Computed values

Calculations on Ti$_{2}$P$_{2}$As$_{3}$I$_{3}$ in Cm, monoclinic (uniaxial [010] strain of -1.5%) with PBE+D3(BJ) yield a longest distance from As to its first shell of neighbours of 2.796 Å and a mean transverse strain of 0.511 %. Calculations on PdPtSi$_{2}$ in P2$_{1}$/m, monoclinic with DFT (PBEsol) yield a formation energy of -0.69 eV/atom. With PBE+U, we obtain for NbNi$_{3}$Na$_{2}$O$_{8}$ in R$\bar{3}$m, rhombohedral a volume of 12.0 Å³/atom. Calculations on LaOH in Fddd, orthorhombic (at 12 gigapascals) with r2SCAN+SOC yield a volume of 15.6 Å³/atom. Calculations on ordered Ga$_{0.5}$Al$_{1.5}$O$_{3}$ in R32, rhombohedral (ordering with R32 symmetry, 50% of pairs unlike) with DFT (PBE) yield a density of 4.518 g/cm³, a mean distance to the nearest neighbour of 1.893 Å, a lattice constant a of 4.870 Å and a lattice constant c of 26.49 Å. With mBJ, we obtain for InAl$_{2}$N$_{3}$ in P$\bar{3}$m1, trigonal ((0001) in-plane biaxial strain of -2%) a computed smallest direct gap of 3.704 eV. With r2SCAN meta-GGA, we obtain for Sn2HfSiO8 in P2 a formation energy of -2.49 eV/atom. With DFT (PBEsol), we obtain for NiCuRu$_{2}$ in P2/m, monoclinic (at 5 gigapascals) a volume of 12.1 Å³/atom. Calculations on NbTiN$_{2}$ in P4/mmm, tetragonal with DFT (PBEsol) yield a lattice constant a of 3.045 Å, a lattice constant c of 4.291 Å, a density of 7.045 g/cm³, a mean distance to the nearest neighbour of 2.145 Å, a shortest distance from Ti to its first shell of neighbours of 2.145 Å and a longest distance from Ti to its first shell of neighbours of 2.153 Å. With DFT-LDA, we obtain for ordered PbS$_{0.25}$Se$_{0.375}$Te$_{0.375}$ in Pmm2, orthorhombic a volume of 28.7 Å³/atom. With AM05, we obtain for tetragonal Mo5Si3 in I4/mcm (+1% biaxial strain in the (001) plane, other dimensions held) a density of states within about 0.4 eV of the Fermi level of 0.632 states/eV per atom, an energy relative to the unstrained cell of 5.533 meV/atom and a mean in-plane stress, positive in tension of 6.114 GPa. Calculations on InAlS3 in R3c (+2% biaxial strain in the (0001) plane, other dimensions held) with DFT (PBEsol) yield a mean electron effective mass of 0.12 m_e. Calculations on NbHf$_{2}$CN$_{2}$ in I4mm, tetragonal with DFT (PBE) yield a density of states within about 0.2 eV of the Fermi level of 0.292 states/eV per atom. With SevenNet-l3i5 (machine-learned potential), we obtain for TiPbN$_{2}$ in P$\bar{6}$m2, hexagonal a lowest optical phonon at the zone centre (negative if imaginary) of -354.4 cm⁻¹. With PBEsol0, we obtain for zinc-blende gallium nitride in F$\bar{4}$3m, cubic a computed band gap of 3.27 eV. When GaN (F-43m) is measured, the band gap is 3.28 eV (zincblende). Calculations on CrLaGe$_{3}$ in P6$_{3}$/mmc, hexagonal with WC yield a density of states within about 0.2 eV of the Fermi level of 0.348 states/eV per atom, a spin polarisation near the Fermi level of -58.36 % and a largest spin moment on one atom of 1.342 μB. Experimentally, it has an ordered moment of 1.22 μB (hexagonal BaNiO3-type, for Cr, neutron diffraction).